We ran GGA-PBEsol on kesterite-type SnZnCu2S4 (uniaxially strained by -0.75% along [001]) and found that its average strain perpendicular to the loading direction is 0.296 %.

When beta′-AgZn (space group Pm-3m, no. 221) is calculated with PET-MAD-S 1.6 (machine-learned potential), the V/N is 15.6 Å³/atom. Experiment gives AgZn (Pm-3m) a volume of 15.72 Å³/atom (diffraction).

We ran GGA-PBE on hexagonal Tl (space group P63/mmc, no. 194) and found that its V/N is 31.1 Å³/atom. In experiments on Tl (P63/mmc), the volume is 28.04 Å³/atom (5 K, diffraction).

When cubic FeCo3 (space group Pm-3m, no. 221) is calculated with GGA-PBEsol, the max. atomic spin moment m_s is 2.484 μ_B.

We ran SCC-DFTB (tight binding) on 4H-Ag (P63/mmc symmetry prior to optimization) and found that its longitudinal acoustic velocity (polycrystalline average) is 3.644 km s⁻¹, its polycrystalline transverse sound velocity is 1.183 km s⁻¹ and its Debye temperature derived from elastic moduli is 149.6 K. Experimentally, Ag (Fm-3m) has a longitudinal speed of sound of 3650 m/s (298 K) and a transverse speed of sound of 1.6 km/s (0.99 fine). Experimentally, Ag (fcc, Fm-3m) has a Debye temperature of 225 K.

When Ba2PbTiO6 (space group Pmm2) is calculated with PET-OMAD-S (machine-learned potential), the V/N is 14.4 Å³/atom.

When Hf2Ta3O10 (space group C2/m) (on the lattice of Hf2Zr3O10) is calculated with GGA-PBEsol, the calculated bandgap energy is 0.00 eV.

When CdZn5STe5 (space group P3m1) is calculated with GGA-PBE (remark: doubtful: it includes the strain energy of another functional's geometry), the heat of formation is -0.36 eV per atom.

We ran r2SCAN meta-GGA on α-Si3N4 (space group P31c, no. 159) and found that its calculated minimum direct band gap is 5.331 eV. In experiments on it, the optical gap is 5.6 eV (powder, diffuse reflectance edge).

When orthorhombic SiGe7 (space group Amm2, no. 38) (uniaxially strained by +1% along [010]) is calculated with r2SCAN meta-GGA, the ΔE vs. the undeformed cell is 0.948 meV/atom and the uniaxial stress (tension positive) is 1.360 GPa.

When orthorhombic CoPdLa2Si4 (space group Amm2, no. 38) (under 8 GPa) is calculated with GGA-PBEsol, the V/N is 17.2 Å³/atom.

We ran GGA-PBEsol on hexagonal WMg14Ca (space group P-6m2, no. 187) and found that its V/N is 22.2 Å³/atom.

We ran GGA-PBEsol on orthorhombic ZnSiO3 (space group Imm2, no. 44) (-2% isotropic strain within the (010) plane) and found that its d_max from O to its first coordination shell is 2.033 angstrom and its (010) out-of-plane strain is 1.320 %.

We ran r2SCAN meta-GGA on trigonal Cr3Mo4TiN8 (space group P3m1, no. 156) (-1.5% isotropic strain within the (0001) plane) and found that its (0001) out-of-plane strain is 0.812 %.

When trigonal Mo3WSe2Te6 (space group P3m1, no. 156) (+1.2% isotropic strain within the (0001) plane) is calculated with r2SCAN+rVV10 (remark: doubtful: the gap is so narrow that the bands may be inverted), the electron effective mass m* is 0.73 m0.

We ran GGA-PBE on tetragonal ScYN2 (space group P4/mmm, no. 123) (remark: without LO-TO splitting) and found that its highest phonon wavenumber at q = 0 (without LO–TO splitting) is 512 cm^-1.

We ran PW91 on hexagonal NbTaC2 (space group P-6m2, no. 187) (-2.4% isotropic strain within the (0001) plane) and found that its V/N is 11.2 Å³/atom.

We ran PET-OMat-S (machine-learned potential) on monoclinic LiSb3O8 (space group P21/c, no. 14) (under 9 GPa) and found that its V/N is 11.1 Å³/atom. Measurements on LiSb3O8 (P21/c) at ambient pressure find a volume of 11.20 Å³/atom (diffraction).

When MnBr2 (space group P-3m1) (on the lattice of CoBr2) is calculated with vdW-DF2, the max. atomic spin moment m_s is 4.629 μ_B. When unstrained MnBr2 (CdI2 type, P-3m1) is measured, the ordered moment is 5 μB (for Mn).

When tetragonal AuAgO (space group P4/mmm, no. 123) (under 2.5 GPa) is calculated with GGA-PBEsol, the a is 3.247 angstrom, the length of lattice vector c is 4.323 angstrom, the volumetric mass density is 11.69 g/cm3, the average nearest-neighbor distance is 2.206 angstrom and the ⟨d⟩ from the Au site to its 4 NNs is 2.296 angstrom.

We ran SevenNet-l3i5 (machine-learned potential) on BaSrTi2O6 (space group Fm-3m) (at 2.5 GPa) and found that its V/N is 12.5 Å³/atom.

We ran GGA-PBEsol on monoclinic Zn2Cd2S3Se (space group Pm, no. 6) (remark: doubtful: it includes the strain energy of another functional's geometry) and found that its heat of formation is -0.65 eV per atom.

When orthorhombic PtZrGe2 (space group Pmn21, no. 31) is calculated with PBE+SOC, the DOS near E_F (about ±0.2 eV) is 0.397 states/eV per atom.

When TiVCo2 (space group Pmm2) is calculated with SevenNet-0 (machine-learned potential) (remark: without LO-TO splitting), the highest phonon wavenumber at q = 0 (without LO–TO splitting) is 222 cm^-1.